First-principles data

PBEsol run on Be₄GaRe [F4̄3m, cubic], Cd_Ga, 1 in 4 (remark: doubtful) finished: substitution energy = 1.4 eV
r²SCAN run on CNbTa [P3m1, trigonal], (112̄0) facet, 6.3 Å film finished: work function = 3.4 eV
PBE run on GaAl3N4 [Cm], (010) surface, 6.3 Å film finished: calculated Eg = 2.6 eV [measured: Al0.75Ga0.25N (alloy, wurtzite, P63mc): band gap 5.25 eV (film, 300 K, deep-UV photoluminescence)]
HSE06@PBE run on AlAsGaSb [Cm, monoclinic], (010) facet, 10.5 Å film finished: calculated direct gap Eg,dir = 1.553 eV
PBE run on B1 tantalum carbide, (110) facet, 6.3 Å film finished: electronic density of states near the Fermi level (within about 0.2 eV) = 0.352 states/eV per atom
EAM (force field) run on TiMoAl6 [C2/m], (010) surface, 7.6 Å film finished: surface formation energy = 1.1 J/m^2
RPBE run on BiGeSbTe₄, V_Sb⁰ in a sheet, 28-atom cell, from the pure elements (remark: doubtful: it includes the strain energy of another functional's geometry) finished: defect formation enthalpy ΔHf = 0.8 eV
PBEsol run on BaPbS2 [R-3m], Sb substituting for S, 1 in 14 finished: total spin magnetic moment of the cell = 0.991 μB, highest spin magnetic moment among all atomic sites = 0.186 μB
PBE run on CdMg₂O₃ [I4̄m2, tetragonal], Cu_Mg, 10% Cu finished: total spin magnetic moment of the cell = 0.999 μB, highest spin magnetic moment among all atomic sites = 0.581 μB
r²SCAN run on Se₃TeZn₄ [P4̄3m, cubic], Te_Se⁰, 32-atom cell finished: calculated maximum bandgap in the neighbourhood of the Fermi energy = 1.593 eV, calculated ε(lowest unoccupied) − ε(highest occupied) = 1.593 eV
PBE run on Zr4CAs4 [I4/mmm], (100) surface, 7.0 Å film (remark: doubtful: it includes the strain energy of another functional's geometry) finished: surface formation energy = 0.6 J/m^2
PBEsol run on CN₅Zr₆ [P2/m, monoclinic], V_Zr⁰ (site 3 of 4), 24-atom cell finished: average outward relaxation of the first-neighbor shell around the defect = 0.080 Å, maximum host-atom displacement = 0.103 Å
MACE-MPA-0 (machine-learned potential) run on magnesium sulfide [P6₃mc, hexagonal], In_Mg (site 1 of 2), 1 in 16 finished: substitution energy = 2.1 eV
HSE06@PBE run on BaCa2F6 [Immm], (010) surface, 11.7 Å film finished: ionisation energy = 8.9 eV
LDA run on wurtzite indium antimonide, (112̄0) facet, 9.4 Å film (remark: doubtful: it includes the strain energy of another functional's geometry) finished: surface formation energy = 0.5 J/m^2
HSE06 run on Al₅As₃P₂ [I4̄m2, tetragonal], (100) facet, 7.9 Å film finished: calculated direct gap Eg,dir = 2.346 eV